{"formula": "Li1 Pu2 S4 Tl1", "sg": "Cmcm", "xc": "HSE06 hybrid DFT", "calculated direct band gap [eV]": 1.95}
{"formula": "O1 Sr1", "sg": "Pm-3m", "lab value": "O1 Sr1 (Fm-3m): smallest direct gap 5.79 eV (at X, at an unstated temperature, by optical measurements, on a single crystal); O1 Sr1 (phase not stated): band gap 5.7 eV (indirect, approximate)", "xc": "GW (G0W0@r2SCAN)", "calculated direct band gap [eV]": 5.12, "Z factor at the valence band edge": 0.77, "Z_CBM": 0.84, "calculated SOC-corrected band gap [eV]": 5.05, "calculated lowest direct energy gap with spin–orbit effects [eV]": 5.10}
{"formula": "Co1 F6 Fe1 Na1", "sg": "P-31c", "xc": "HSE06 hybrid DFT", "calculated direct band gap [eV]": 3.29}
{"formula": "C10H7BrClNO", "sg": "P-1", "xc": "HSE06 hybrid DFT", "calculated direct band gap [eV]": 3.48, "calculated SOC-corrected band gap [eV]": 3.45}
{"formula": "Ba1 F1 Se1", "sg": "C2/m", "xc": "r2SCAN+rVV10", "calculated direct band gap [eV]": 2.19}
{"formula": "Li5 Mn1 O4", "sg": "P-1", "xc": "HSE06 hybrid DFT", "calculated direct band gap [eV]": 4.47}
{"formula": "Ca1 Fe2 O4", "sg": "I41/amd", "lab value": "Ca1 Fe2 O4 (orthorhombic, Pnma): band gap 1.9 eV", "xc": "HSE06 hybrid DFT", "calculated direct band gap [eV]": 3.44}
{"formula": "C32H16GeI2N8", "sg": "P-1", "xc": "HSE06 hybrid DFT", "calculated direct band gap [eV]": 1.40, "calculated SOC-corrected band gap [eV]": 1.40, "calculated lowest direct energy gap with spin–orbit effects [eV]": 1.40}
{"formula": "Rb1 S3 Si1 Tl1", "sg": "C2/m", "xc": "HSE06 hybrid DFT", "calculated direct band gap [eV]": 3.50, "calculated SOC-corrected band gap [eV]": 3.06, "calculated lowest direct energy gap with spin–orbit effects [eV]": 3.31}
{"formula": "Ge4 K4 Li2 O13 Ti1", "sg": "P4nc", "xc": "HSE06 hybrid DFT", "calculated direct band gap [eV]": 5.54, "calculated SOC-corrected band gap [eV]": 5.46}
{"formula": "Lu11 O24 Y5", "sg": "C2", "xc": "HSE06 hybrid DFT", "calculated direct band gap [eV]": 5.53, "calculated SOC-corrected band gap [eV]": 5.50, "calculated lowest direct energy gap with spin–orbit effects [eV]": 5.50}
{"formula": "Br6 Cs1 Mn1 Tm1", "sg": "P312", "xc": "HSE06 hybrid DFT", "remark": "4f levels left out", "calculated direct band gap [eV]": 4.95}